Simulation summary

trigonal AsIn3Sb2 in P3m1, #156 by DFT-PBE -> energy of formation -0.15 eV/atom
CoPt2Si6 in P-3m1 by DFT-r2SCAN -> theoretical band gap 0.00 eV
α-N4Si3, +1.8% shear strain between [0001] and [1-100] by DFT-PBEsol -> mean electron mass 0.71 m_e; vs experimental value: N4Si3 (amorphous): electron mass = 0.5 m_e (film, approximate value)
RuPtGeSi in P21, -1.5% biaxial strain in the (010) plane by MACE-MPA-0+D3(BJ) (machine-learned potential) -> energy relative to the unstrained cell 4.492 meV/atom, mean in-plane stress, positive in tension -3.498 GPa
Zn2SeTe in R3m, +1% uniaxial strain along [0001] by DFT-PBEsol -> lowest optical phonon at the zone centre (negative if imaginary) 46.25 cm⁻¹
monoclinic Ge5Si9 in Cm, #8, +1.2% shear strain between [001] and [010] by DFT-PBE -> mean distance to the nearest neighbour 2.391 Å, shortest distance from Ge to its first shell of neighbours 2.415 Å, longest distance from Ge to its first shell of neighbours 2.490 Å
monoclinic AgInMn2O6 in C2/c, #15 by DFT-r2SCAN -> theoretical gap between filled and empty bands at the mesh's k-points, which can be wider than the band gap (0 if under 0.1 eV) 0.40 eV
orthorhombic Mo2TaW2 in Fmm2, #42, +0.75% shear strain between [001] and [100] by PET-OMat-S (machine-learned potential) -> energy relative to the unstrained cell 0.296 meV/atom, shear stress 0.760 GPa
orthorhombic O4SiZr in Cmmm, #65 by PET-MAD-S 1.6 (machine-learned potential) -> volume 10.3 Å³/atom; vs experimental value: O4SiZr (I41/amd): volume = 10.94 Å³/atom (diffraction)
orthorhombic NbO5Ta in Pmn21, #31, +3% biaxial strain in the (001) plane by DFT-PBEsol -> lattice constant a 3.949 Å, lattice constant b 4.018 Å, lattice constant c 12.65 Å, density 5.856 g/cm³, mean distance to the nearest neighbour 1.879 Å, shortest distance from O to its first shell of neighbours 1.777 Å
cubic AuCu2In in F-43m, #216 by WC -> density of states within about 0.2 eV of the Fermi level 0.269 states/eV per atom, mean Fermi velocity 12.69 10⁵ m/s
InGa3SeS3 in P3m1, -0.8% biaxial strain in the (0001) plane by r2SCAN+D3(BJ) -> theoretical smallest direct gap 1.766 eV
trigonal CuS2V in P-3m1, #164 by PET-OMat-S (machine-learned potential) (remark: not the ground state) -> energy of formation -0.55 eV/atom
rhombohedral N8Si5Zr in R-3m, #166 by MACE-MPA-0 (machine-learned potential) -> energy of formation -0.83 eV/atom
tetragonal AlAs2Y in P4/mmm, #123 by WC -> volume 21.8 Å³/atom
rhombohedral AlAs2B in R3m, #160, +3.6% uniaxial strain along [1-100] by DFT-PBE (remark: doubtful: the gap is so narrow that the bands may be crossed or inverted) -> theoretical smallest direct gap 0.141 eV
S2W, 2D sheet, +0.8% biaxial strain in its plane by GFN1-xTB (tight binding) -> lowest optical phonon at the zone centre (negative if imaginary) 305.4 cm⁻¹
orthorhombic BiCu2Sn in Pmmn, #59 by DFT-PBE -> theoretical band gap 0.00 eV
tetragonal Hf2LaNaO6 in I-42m, #121, -1% biaxial strain in the (110) plane by DFT-r2SCAN (remark: doubtful) -> mean electron mass 1.15 m_e
rhombohedral MgO2Zn in R-3m, #166, +2% uniaxial strain along [1-100], other dimensions held by DFT-PBEsol -> energy relative to the unstrained cell 3.334 meV/atom, uniaxial stress, positive in tension 5.914 GPa
CrTe2, 2D sheet by PET-OMat-S (machine-learned potential) -> mean in-plane Young's modulus of the sheet 23.18 N/m
trigonal Al3AsNP in P3m1, #156 by DFT-PBEsol -> lattice constant a 3.657 Å, lattice constant c 9.100 Å, density 3.164 g/cm³, mean distance to the nearest neighbour 2.149 Å, shortest distance from P to its first shell of neighbours 2.296 Å, longest distance from P to its first shell of neighbours 2.350 Å
Hf2ZrTi2O10 in R3m by DFT-r2SCAN -> energy of formation -3.51 eV/atom
tetragonal FeSi2 in P4/mmm, #123, +1.5% uniaxial strain along [100], other dimensions held by DFT-PBE -> density of states within about 0.2 eV of the Fermi level 0.401 states/eV per atom, mean Fermi velocity 2.237 10⁵ m/s, energy relative to the unstrained cell 2.717 meV/atom, uniaxial stress, positive in tension 4.618 GPa
thortveitite-type O7Sc2Si2 by DFT-PBEsol -> theoretical smallest direct gap 4.455 eV
Sb4S3SeTe2, sheet by DFT-PBEsol -> lowest optical phonon at the zone centre (negative if imaginary) 30.21 cm⁻¹
Y2Zr3Al3 in Amm2, -2% biaxial strain in the (010) plane by DFT-PBE -> density of states within about 0.2 eV of the Fermi level 0.813 states/eV per atom, energy relative to the unstrained cell 3.432 meV/atom, mean in-plane stress, positive in tension -1.420 GPa
monoclinic BiGa4Sb3 in Cc, #9 by DFT-PBEsol -> energy of formation -0.08 eV/atom
tetragonal HfO2PbS in P4/mmm, #123 by DFT-HSE06 -> theoretical smallest direct gap 2.158 eV
rock-salt NbC in Fm-3m by DFT (LDA) -> lattice constant a 4.416 Å, density 8.094 g/cm³, mean distance to the nearest neighbour 2.208 Å; vs experimental value: a = 4.47 Å (fcc, 298 K), density = 7.788 g/cm³
trigonal Cu2O4SnZn in P-3m1, #164, -1.5% biaxial strain in the (0001) plane by DFT-PBEsol -> volume 12.7 Å³/atom
tetragonal Au2PdSbSn2 in P-4m2, #115 by LDA+SOC -> density of states within about 0.2 eV of the Fermi level 0.413 states/eV per atom